First-principles data

At the DFT-r2SCAN level, Cs2RbScF6 (space group Fm-3m) shows a shear elastic modulus of 15 GPa and a modulus of elasticity in tension of 39 GPa.

According to DFT-r2SCAN, the (001) surface of Ta3W (space group P4/nmm) has a surface energy of 2.77 J/m².

At the DFT-r2SCAN level, Sc4N (space group P-3m1) shows a net magnetization of 0.18 μB/atom.

According to PET-MAD, harmonic, on a structure that the potential relaxed and DFT didn't, Ti2MoAs5 (space group C2/m) has a wavenumber of the lowest-lying q = 0 optical phonon computed with an ML potential (negative for an unstable mode) of 67 cm-1, a highest zone-centre mode wavenumber from an ML force field neglecting LO/TO splitting of 303 cm-1, a MLIP-predicted frequency of the softest cell-doubling mode (negative for an unstable mode) of 31 cm-1, a frequency of the most unstable phonon mode with a machine-learned interatomic potential (negative, or 0 if all modes are stable) of 0 cm-1, a phonon ω_max (MLIP) of 303 cm-1 and a ⟨ω_ph⟩ (ML potential) of 180 cm-1.

According to DFT-r2SCAN, WRe4OsC4 (space group P-6m2) has a cell volume per atom of 10.9 Å³/atom.

At the r2SCAN+U level, Sr3Co2O6 (space group R-3c) shows a cell volume per atom of 12.7 Å³/atom.

When CoCO3 (R-3c) is measured, the volume is 9.37 Å³/atom (diffraction). At the DFT-r2SCAN level, calcite-type cobalt carbonate shows a cell volume per atom of 9.3 Å³/atom.

At the r2SCAN+rVV10 level, Ba2Ag2PbBi2Mg2Te6 (space group R-3m) shows a net magnetization of 0.00 μB/atom.

According to r2SCAN+rVV10, LaHfO2(AsO4) (space group P2_1/c) has a net magnetization of 0.00 μB/atom.

At the r2SCAN+rVV10 level, Ir2WO7 (space group P2_1/c) shows a calculated VBM–CBM gap of 0.00 eV.

At the DFT-HSE06 level, LiAg2F6 (space group P3) shows a calculated direct gap E_g^dir of 2.04 eV.

At the r2SCAN+rVV10 level, CrVSbTe3 (space group Pmn2_1) shows a crystal density of 6.56 g/cc, an E_coh per atom of 3.54 eV/atom and a DOS(E_F) of 0.076 per eV per atom.

According to DFT-r2SCAN, MgSi2P2S2 (space group Fdd2) has a net magnetization of 0.00 μB/atom.

According to DFT-r2SCAN, NaV3O6 (space group P6_3/m) has a net magnetization of 0.40 μB/atom.

According to DFT-r2SCAN, La3Si3Sb (space group Cmcm) has a formation energy per atom of -0.92 eV/atom.

At the r2SCAN+DMFT at 600 K with a fixed double counting, paramagnetic level, Hf3Fe6H8 (space group I4_1/a) (double counting: fixed, bands: r2scan, kelvin: 600) shows a DMFT gap in the paramagnetic phase of 0.0 eV, a largest long-lived local moment along one axis in paramagnetic DMFT of 1.28 Bohr magnetons and a maximum root-mean-square z component of the instantaneous local moment in DMFT of 2.15 Bohr magnetons.

At the DFT-HSE06 level, HgBeTe2 (space group P4_2/m) shows a calculated direct gap E_g^dir of 2.09 eV and a calculated band gap in the presence of spin-orbit coupling of 1.91 eV.

According to DFT-PBEsol, RbLuPtTeO7 (space group Ima2) has a net magnetization of 0.00 μB/atom.

At the a test of r2SCAN+rVV10's magnetic order (no splitting calculated) level, CrXeF6 (space group P2_1/c) shows a HSE06-calculated average altermagnetic (AM) splitting of opposite-spin bands of 0.000 eV.

According to r2SCAN+rVV10, a Nb2Mo2Mn8InAlSn2(001) slab (space group P4/mmm) has a surface energy of 1.67 J/m².

At the r2SCAN+rVV10 level, MgRu2Te5 (space group P21) shows a cell volume per atom of 24.4 Å³/atom.

At the r2SCAN+U level, Zn3VO5 (space group C2/m) shows a cell volume per atom of 10.4 Å³/atom.

At the r2SCAN+U+rVV10 level, FeReF7 (space group Pmmm) shows a cell volume per atom of 13.2 Å³/atom.

According to DFT-r2SCAN, a Ni12Be5AlSi6(12-31) slab (space group P3) (no spin) has a surface energy of 2.19 J/m².